Simulation summary

Compound, Symmetry, Method, Remark, Heat of formation [eV per atom], measured
ordered CuIn₀.₅Ga₂.₅P₂S₂, "I4̄2m, tetragonal", DFT-PBEsol, -, -0.46, -
Zr-Al compound Zr₂Al₃, "Fdd2, orthorhombic", DFT (LDA), doubtful: it includes the strain energy of another functional's geometry, -0.54, formation enthalpy -270 kJ/mol (Knudsen effusion)